{"compound": "YIr2Al3", "space_group": "P6/mmm, #191", "method": "LDA (VWN)", "density of states within about 0.2 eV of the Fermi level [states/eV per atom]": 0.552}
{"compound": "Ir2CuZn", "space_group": "P4mm, #99", "system": "-0.75% uniaxial strain along [100]", "method": "hybrid DFT (HSE06)", "density of states within about 0.2 eV of the Fermi level [states/eV per atom]": 0.452, "mean Fermi velocity [10⁵ m/s]": 5.059, "energy relative to the unstrained cell [meV/atom]": 0.735, "uniaxial stress, positive in tension [GPa]": -2.400}
{"compound": "Al2In2PAs3", "space_group": "C2/m", "system": "+3.6% biaxial strain in the (001) plane, other dimensions held", "method": "DFT (PBEsol)", "density of states within about 0.2 eV of the Fermi level [states/eV per atom]": 0.444, "energy relative to the unstrained cell [meV/atom]": 26.90, "mean in-plane stress, positive in tension [GPa]": 5.530}
{"compound": "LaAgIn5", "space_group": "P4/mmm, #123", "method": "DFT (LDA)", "density of states within about 0.2 eV of the Fermi level [states/eV per atom]": 0.445}
{"compound": "β-Sn", "space_group": "I41/amd", "system": "+2% biaxial strain in the (110) plane", "method": "DFT (r2SCAN)", "density of states within about 0.2 eV of the Fermi level [states/eV per atom]": 0.462, "mean Fermi velocity [10⁵ m/s]": 12.75, "Drude plasma energy (mean over directions) [eV]": 8.782, "resistivity times mean free path, ρλ (mean over directions) [10⁻¹⁶ Ω m²]": 8.985, "energy relative to the unstrained cell [meV/atom]": 7.078, "mean in-plane stress, positive in tension [GPa]": 2.032}
{"compound": "NbZr2TiN2", "space_group": "Amm2, #38", "system": "on the lattice of HfZr2TiN2", "method": "hybrid DFT (HSE06)", "density of states within about 0.2 eV of the Fermi level [states/eV per atom]": 0.350}
{"compound": "Hf2InC", "space_group": "R-3m", "method": "DFT (PBEsol)", "density of states within about 0.2 eV of the Fermi level [states/eV per atom]": 0.236, "mean Fermi velocity [10⁵ m/s]": 6.280, "Drude plasma energy (mean over directions) [eV]": 4.137, "Drude plasma energy (in the basal plane) [eV]": 4.814, "Drude plasma energy (along c) [eV]": 2.231, "resistivity times mean free path, ρλ (mean over directions) [10⁻¹⁶ Ω m²]": 19.82}
{"compound": "Mg2ZrRh4In", "space_group": "P4/mmm, #123", "method": "LAK", "remark": "doubtful: the average over energy may be far from the value at the Fermi level itself, and can even change the other way", "density of states within about 0.2 eV of the Fermi level [states/eV per atom]": 0.215}
{"compound": "NbAuAl", "space_group": "P63/mmc", "method": "HSE12", "density of states within about 0.2 eV of the Fermi level [states/eV per atom]": 0.323, "shear modulus (Hill average) [GPa]": 81.94, "Young's modulus (Hill average) [GPa]": 212.7, "elastic constant C11 [GPa]": 300.6, "elastic constant C12 [GPa]": 142.4, "elastic constant C13 [GPa]": 107.5}
{"compound": "ZrNbSb", "space_group": "I4/mmm, #139", "method": "hybrid DFT (HSE06)", "density of states within about 0.2 eV of the Fermi level [states/eV per atom]": 0.457}
{"compound": "AuAs", "space_group": "P-3m1", "method": "rev-vdW-DF2", "density of states within about 0.2 eV of the Fermi level [states/eV per atom]": 0.391}
{"compound": "Ru5Ag3", "space_group": "Amm2, #38", "system": "on the lattice of Ru5Rh3", "method": "DFT (LDA)", "density of states within about 0.2 eV of the Fermi level [states/eV per atom]": 1.045}
{"compound": "VTiRh6", "space_group": "P4/mmm, #123", "method": "SCAN+rVV10", "density of states within about 0.2 eV of the Fermi level [states/eV per atom]": 0.603}
{"compound": "LaPd2Ag3", "space_group": "P6/mmm, #191", "method": "HSE03+SOC", "density of states within about 0.2 eV of the Fermi level [states/eV per atom]": 0.317}
{"compound": "SrCr2C2", "space_group": "I4/mmm, #139", "system": "+0.5% biaxial strain in the (001) plane", "method": "DFT (PBEsol)", "density of states within about 0.2 eV of the Fermi level [states/eV per atom]": 0.879, "largest spin moment on one atom [μB]": 0.000, "energy relative to the unstrained cell [meV/atom]": 0.454, "mean in-plane stress, positive in tension [GPa]": 1.311}
{"compound": "Ti2PtPdGa2", "space_group": "P-6m2, #187", "system": "at 4 GPa", "method": "DFT (PBEsol)", "density of states within about 0.2 eV of the Fermi level [states/eV per atom]": 0.599}
{"compound": "TiW3B4", "space_group": "Pmm2", "method": "optB88-vdW", "density of states within about 0.2 eV of the Fermi level [states/eV per atom]": 0.348}
{"compound": "Pt7In", "space_group": "Fm-3m, #225", "method": "DFT (r2SCAN)", "remark": "doubtful", "density of states within about 0.2 eV of the Fermi level [states/eV per atom]": 1.044}
{"compound": "iridium (Ir)", "system": "+0.8% biaxial strain in the (111) plane", "method": "r2SCAN+D3(BJ)", "density of states within about 0.2 eV of the Fermi level [states/eV per atom]": 0.893, "mean Fermi velocity [10⁵ m/s]": 8.060, "Drude plasma energy (mean over directions) [eV]": 10.79, "Drude plasma energy (in the basal plane) [eV]": 10.80, "Drude plasma energy (along c) [eV]": 10.77, "resistivity times mean free path, ρλ (mean over directions) [10⁻¹⁶ Ω m²]": 3.741, "experiment": "Ir (Fm-3m): product of resistivity and mean free path 3.8 10⁻¹⁶ Ω m² (film, 295 K, by Fuchs' model, Fuchs-Sondheimer fit of resistivity against thickness)"}
{"compound": "CaAl2GaSi", "space_group": "I4mm, #107", "system": "on the lattice of BaAl2GaSi", "method": "LDA (VWN)", "density of states within about 0.2 eV of the Fermi level [states/eV per atom]": 0.416}
{"compound": "damiaoite (PtIn2)", "system": "+4.5% shear strain between [110] and [001]", "method": "LDA (VWN)", "density of states within about 0.2 eV of the Fermi level [states/eV per atom]": 0.389, "mean Fermi velocity [10⁵ m/s]": 10.97}
{"compound": "ZrNi2Si2", "space_group": "I4/mmm, #139", "system": "+1.5% uniaxial strain along [001], other dimensions held", "method": "r2SCAN+rVV10", "density of states within about 0.2 eV of the Fermi level [states/eV per atom]": 0.566, "energy relative to the unstrained cell [meV/atom]": 2.657, "uniaxial stress, positive in tension [GPa]": 4.247}
{"compound": "Cu4SSeTe2", "space_group": "P3m1", "system": "+2% biaxial strain in the (10-10) plane", "method": "DFT (r2SCAN)", "density of states within about 0.2 eV of the Fermi level [states/eV per atom]": 0.726, "energy relative to the unstrained cell [meV/atom]": 3.564, "mean in-plane stress, positive in tension [GPa]": 1.328}
{"compound": "Hf2Co", "space_group": "P-3m1, #164", "method": "hybrid DFT (HSE06)", "remark": "doubtful", "density of states within about 0.2 eV of the Fermi level [states/eV per atom]": 0.474}
{"compound": "antiperovskite Co3MgC", "method": "HSEsol", "density of states within about 0.2 eV of the Fermi level [states/eV per atom]": 0.635, "spin polarisation near the Fermi level [%]": -58.82, "largest spin moment on one atom [μB]": 1.603}
{"compound": "LaHfPd2", "space_group": "P4/mmm, #123", "method": "DFT (r2SCAN)", "density of states within about 0.2 eV of the Fermi level [states/eV per atom]": 0.797, "Drude plasma energy (mean over directions) [eV]": 4.958, "Drude plasma energy (in the basal plane) [eV]": 5.439, "Drude plasma energy (along c) [eV]": 3.818, "resistivity times mean free path, ρλ (mean over directions) [10⁻¹⁶ Ω m²]": 10.97, "resistivity times mean free path, ρλ (in the basal plane) [10⁻¹⁶ Ω m²]": 9.497}
{"compound": "NaCl-type mercury sulfide", "method": "DFT (LDA)", "density of states within about 0.2 eV of the Fermi level [states/eV per atom]": 0.457, "mean Fermi velocity [10⁵ m/s]": 6.179}
{"compound": "Sc4Al2CN", "space_group": "P-3m1", "method": "mBEEF", "density of states within about 0.2 eV of the Fermi level [states/eV per atom]": 0.411}
{"compound": "HfZrSe3Te", "space_group": "P3m1", "system": "-1.5% uniaxial strain along [1-100]", "method": "SCAN", "density of states within about 0.2 eV of the Fermi level [states/eV per atom]": 0.165}
{"compound": "Mo2CrMn3", "space_group": "R-3m, #166", "system": "+1% biaxial strain in the (0001) plane", "method": "WC", "density of states within about 0.2 eV of the Fermi level [states/eV per atom]": 1.450}
{"compound": "Ti3Se4Te2", "space_group": "P3m1, #156", "system": "on the lattice of Hf3Se4Te2", "method": "r2SCAN+D3(BJ)", "remark": "doubtful: the average over energy may be far from the value at the Fermi level itself, and can even change the other way", "density of states within about 0.2 eV of the Fermi level [states/eV per atom]": 0.364}
{"compound": "La2PdSi3", "space_group": "Pmm2", "system": "+1% biaxial strain in the (001) plane", "method": "DFT (r2SCAN)", "density of states within about 0.2 eV of the Fermi level [states/eV per atom]": 0.382, "energy relative to the unstrained cell [meV/atom]": 2.307, "mean in-plane stress, positive in tension [GPa]": 1.658}